DFT results

At the DFT (PBEsol) level, Ta₂PtNiSi₄ in Pm shows a density of states within about 0.2 eV of the Fermi level of 0.505 states/eV per atom. At the DFT (PBE) level, TiW₂ in P3̄m1 shows a density of states within about 0.2 eV of the Fermi level of 1.044 states/eV per atom and a mean Fermi velocity of 3.774 10⁵ m/s. At the r²SCAN+SOC level, TaNbN₂ in Pmma shows a density of states within about 0.2 eV of the Fermi level of 0.161 states/eV per atom. According to r2SCAN meta-GGA, TiMoN2 in P-3m1 has a density of states within about 0.2 eV of the Fermi level of 0.297 states/eV per atom and a mean Fermi velocity of 3.741 10⁵ m/s. At the revPBE level, WVSi in I4mm shows a density of states within about 0.2 eV of the Fermi level of 0.811 states/eV per atom and a mean Fermi velocity of 3.690 10⁵ m/s. According to DFT (PBEsol), TaRhIr2 in P4/mmm has a density of states within about 0.2 eV of the Fermi level of 0.397 states/eV per atom, a mean Fermi velocity of 6.019 10⁵ m/s, a Drude plasma energy (mean over directions) of 5.442 eV, a Drude plasma energy (in the basal plane) of 5.559 eV, a Drude plasma energy (along c) of 5.199 eV and a resistivity times mean free path, ρλ (mean over directions) of 11.70 10⁻¹⁶ Ω m². At the DFT (PBE) level, TaTiRe₂ in P2/m (-1.5% equibiaxial strain in (001)) shows a density of states within about 0.2 eV of the Fermi level of 0.495 states/eV per atom, an energy relative to the unstrained cell of 9.003 meV/atom and a mean in-plane stress, positive in tension of -6.023 GPa. According to DFT (PBEsol), Ta2VC3 in I4/mmm has a density of states within about 0.2 eV of the Fermi level of 0.397 states/eV per atom. At the rev-vdW-DF2 level, MoTi2NbN4 in P2/m shows a density of states within about 0.2 eV of the Fermi level of 0.468 states/eV per atom. According to WC+SOC, Mg2Pb in Fm-3m (+3% uniaxial strain along [001], other dimensions held) has a density of states within about 0.2 eV of the Fermi level of 0.153 states/eV per atom and a mean Fermi velocity of 5.186 10⁵ m/s. At the DFT (PBEsol) level, CoGe₃Ni₂Si₃ in I4̄m2 (cell parameters taken from CoPd₃Ni₂Si₃) shows a density of states within about 0.2 eV of the Fermi level of 0.245 states/eV per atom. According to DFT-LDA, MoSiC₂ in P3m1 (+1.6% equibiaxial strain in (101̄0)) has a density of states within about 0.2 eV of the Fermi level of 0.413 states/eV per atom, an energy relative to the unstrained cell of 7.228 meV/atom and a mean in-plane stress, positive in tension of 7.035 GPa. At the DFT (PBEsol) level, AuAg₇InSn in Pm (uniaxially strained by +0.8% along [001]) shows a density of states within about 0.2 eV of the Fermi level of 0.313 states/eV per atom, an energy relative to the unstrained cell of 0.301 meV/atom and a uniaxial stress, positive in tension of 0.678 GPa. According to DFT-LDA, TiW2NbSi4 in Pmm2 has a density of states within about 0.2 eV of the Fermi level of 0.426 states/eV per atom. According to r2SCAN meta-GGA, SbNbTe4 in Cmmm has a density of states within about 0.2 eV of the Fermi level of 0.382 states/eV per atom. At the rev-vdW-DF2 level, titanium monoselenide (TiSe) in P6₃/mmc shows a density of states within about 0.2 eV of the Fermi level of 0.623 states/eV per atom. According to r2SCAN meta-GGA, Pt₃Pd₃Si₂ in Pmmm has a density of states within about 0.2 eV of the Fermi level of 0.316 states/eV per atom. According to DFT-LDA, Pt₂SSeTe₂ in Pm (-2% equibiaxial strain in (001)) has a density of states within about 0.2 eV of the Fermi level of 0.332 states/eV per atom. According to r²SCAN+rVV10, WNbSi4 in P4/mmm has a density of states within about 0.2 eV of the Fermi level of 0.221 states/eV per atom. At the DFT-LDA level, BiSc₂InN₄ in P4/mmm (-2% equibiaxial strain in (001)) shows a density of states within about 0.2 eV of the Fermi level of 0.128 states/eV per atom. At the DFT (PBE) level, Sr₂ZrRuO₆ in P4/mmm shows a density of states within about 0.2 eV of the Fermi level of 0.247 states/eV per atom, a spin polarisation near the Fermi level of -62.11 % and a largest spin moment on one atom of 1.495 μB. According to DFT (PBEsol), TaWAs₂ in Pmm2 has a density of states within about 0.2 eV of the Fermi level of 0.410 states/eV per atom and a mean Fermi velocity of 4.419 10⁵ m/s. According to PBE+D3, B2 lithium auride has a density of states within about 0.2 eV of the Fermi level of 0.265 states/eV per atom. At the DFT (PBE) level, cubic SRO in Pm3̄m (P = 6 GPa) (remark: not the ground state) shows a density of states within about 0.2 eV of the Fermi level of 0.434 states/eV per atom, a spin polarisation near the Fermi level of -4.50 % and a largest spin moment on one atom of 1.018 μB. In the lab, SrRuO3 (Pnma) shows an ordered moment of 1.4 μB (for Ru, at a low temperature, by neutron diffraction, on a powder).